Computed values

Task: estimate the DFT (PBE) result for ordered Ga0.5Al0.5N in P3m1, no. 156 (P3m1 atomic arrangement with 17% mixed pairs) (remark: doubtful: it includes the strain energy of another functional's geometry).
Answer: total energy with respect to the P3m1 configuration with 33% unlike-atom pairs -0.221 meV per atom

Task: estimate the DFT (r2SCAN) result for Sc3AlO6 in Cm, no. 8.
Answer: calculated bandgap 4.24 eV

Task: estimate the SevenNet-0 (machine-learned potential) result for Fe14CoNi in Cmmm, no. 65.
Answer: E_form -0.07 eV atom⁻¹

Q: What does MACE-MPA-0 (machine-learned potential) give for Cu2AlGaO4 in P-3m1, no. 164 (-1% biaxial strain parallel to (0001))?
A: The volume per atom is 10.7 Å3/atom.

Q: What does HSE06@PBE give for Hf3GeO8 in Cmmm, no. 65?
A: The calculated bandgap is 2.81 eV.

Task: estimate the DFT (PBEsol) result for rutile vanadium(IV) oxide.
Answer: near-Fermi-level density of states (DOS, window half-width ≈ 0.2 eV) 0.502 states/eV per atom, spin polarization near EF 82.82 % and maximum local spin moment 1.014 Bohr magnetons

Q: What does MACE-MPA-0 (machine-learned potential) give for BaTl2 in P63/mmc, no. 194 (+1.5% biaxial strain parallel to (0001))?
A: The volume per atom is 35.9 Å3/atom.

Task: estimate the PET-OMAD-S+D3(BJ) (machine-learned potential) result for 2H-tungsten(IV) selenide (+1.2% biaxial strain parallel to (0001)).
Answer: volume per atom 19.2 Å3/atom
In the lab, unstrained WSe2 (P63/mmc) shows a volume of 20.15 Å³/atom (diffraction).

Task: estimate the DFT (PBE) result for YGa2N3 in P3m1, no. 156.
Answer: volume per atom 13.9 Å3/atom

Q: What does MACE-MPA-0 (machine-learned potential) give for LiO4Cl in Cmcm, no. 63?
A: The volume per atom is 13.7 Å3/atom.
Experiment gives LiO4Cl (Pnma) a volume of 12.05 Å³/atom (diffraction).

Q: What does DFT (PBEsol) give for HfV4N5 in Immm (on the lattice of HfTi4N5)?
A: The calculated bandgap is 0.00 eV.

Q: What does DFT (PBE) give for V2WNb2C5 in R-3m (+2% biaxial strain in the (0001) plane)?
A: The near-Fermi-level density of states (DOS, window half-width ≈ 0.2 eV) is 0.515 states/eV per atom.